DFT results

Within PBE+D3(BJ), tetragonal TiSiS4 (#115) is found to have a ΔH_f of -0.89 eV per atom. theta-aluminum oxide (#12) was studied in GGA-PBE, where its unit cell dimension a equals 11.91 Å, its b lattice parameter equals 2.936 Å, its c-axis length equals 5.662 Å, its crystallographic density D_x equals 3.526 g/cc, its average nearest-neighbor distance ⟨d_NN⟩ equals 1.800 Å and its β angle of the conventional unit cell equals 104.0 deg. Experimentally, it has a = 11.86, c = 5.63 Å (powder, X-ray diffraction, on the paper's own axes) and a density of 3.56 g/cm³ (θ, monoclinic). orthorhombic TiZr2Se6 (#71) was studied in r2SCAN meta-GGA, where its DOS within ~0.2 eV of E_F equals 0.377 states/eV per atom, its spin polarisation of the electronic states near the Fermi level equals 57.78 % and its max. atomic spin moment m_s equals 0.739 μB. A sheet of CdI2 was studied in HSE06 hybrid DFT, where its VBM depth below vacuum equals 7.10 eV. Within SevenNet-0 (machine-learned potential), Fe2Co2Ni (R3m) is found to have a compression modulus of 104 GPa. tetragonal Mg4Bi2Se (#123) was studied in WC, where its DOS within ~0.2 eV of E_F equals 0.375 states/eV per atom. rhombohedral CaZnO2 (#160) (R3m chemical order, 38% hetero-pairs) was studied in HSE03 (remark: doubtful: it includes the strain energy of another functional's geometry), where its E − E(R-3m order, 25% unlike pairs) equals -4.950 meV atom⁻¹. MgTe (Fm-3m) was studied in PBE+D3(BJ), where its unit cell dimension a equals 5.873 Å, its crystallographic density D_x equals 4.980 g/cc, its average nearest-neighbor distance ⟨d_NN⟩ equals 2.937 Å, its minimum distance from Te to its nearest neighbors equals 2.937 Å and its first-shell Te bond distance (max.) equals 2.937 Å. Measurements on MgTe (wurtzite, P63mc) find a density of 3.86 g/cm³ (calculated (X-ray) density). Within GGA-PBEsol, trigonal Ge7C (#156) (under +3% shear between [0001] and [1-100]) is found to have an energy difference ΔE with respect to the unstrained lattice of 2.467 meV atom⁻¹ and a shear stress component of 1.300 GPa. Within HSE06@PBE, tetragonal MgCdTe2 (#115) (-0.8% axial strain in the [001] direction) is found to have a calculated energy gap of 2.10 eV. Within r2SCAN meta-GGA, Ag2TaSbO6 (R-3) is found to have a calculated min. direct gap of 2.146 eV. Within PBE+D3(BJ), Ga8Se7S (P3m1) (at 0.5 GPa) is found to have an average volume per atom of 23.8 Å³ per atom. Within GGA-PBEsol, Ti4Hf4CN7 (Amm2) (at 10 GPa) is found to have a first-shell Hf bond distance (max.) of 2.223 Å and a relative volume change of -3.258 %. orthorhombic Nb6Mn3Ni3C2 (#44) was studied in GGA-PBE, where its average volume per atom equals 13.3 Å³ per atom. Within GGA-PBE, trigonal Cu6TeSe5 (#156) is found to have a calculated energy gap of 0.00 eV. Within GGA-PBE, orthorhombic TaTi3Si4 (#47) (+1.6% biaxial strain parallel to (001), zero out-of-plane strain) is found to have a DOS within ~0.2 eV of E_F of 0.642 states/eV per atom, an energy difference ΔE with respect to the unstrained lattice of 5.599 meV atom⁻¹ and a mean in-plane stress σ_∥ (positive = tensile) of 4.235 GPa. Within MACE-MPA-0 (machine-learned potential), Pt2Ga3 (P-3m1) is found to have an average volume per atom of 16.7 Å³ per atom. Measurements on it find a volume of 15.95 Å³/atom (diffraction). trigonal Ti2MoCN2 (#164) was studied in r2SCAN meta-GGA, where its DOS within ~0.4 eV of E_F equals 0.389 states/eV per atom. monoclinic SnPtS4 (#12) was studied in PBE+D3(BJ), where its lowest zone-center optical phonon frequency (negative if imaginary) equals 94.73 1/cm. Within r2SCAN meta-GGA, orthorhombic Ta2NbSi6 (#21) (under biaxial strain of +2% in the (001) plane) is found to have a first-shell Si bond distance (max.) of 2.905 Å and a strain component in the direction normal to (001) of -0.653 %. orthorhombic In3PAs2 (#25) was studied in GGA-PBEsol, where its Voigt–Reuss–Hill shear modulus equals 27.65 GPa, its VRH Young's modulus equals 71.70 GPa, its ν_VRH equals 0.297, its empirically predicted hardness H_V equals 4.175 GPa, its polycrystalline longitudinal sound velocity equals 4.233 km/s and its polycrystalline transverse sound velocity equals 2.276 km/s. zinc-blende AlAs (F-43m) (-0.5% biaxial strain in the (001) plane) was studied in WC, where its lowest zone-center optical phonon frequency (negative if imaginary) equals 355.5 1/cm. rhombohedral Pb2SeTe (#166) was studied in PET-OMAD-S (machine-learned potential), where its ΔH_f equals -0.45 eV per atom. Within GGA-PBEsol, c-boron nitride (remark: without LO-TO splitting) is found to have a highest Γ-point phonon frequency of 1046 1/cm. Experiment gives it a highest zone-centre phonon of 1056 cm⁻¹ (zinc blende (cubic), Raman scattering).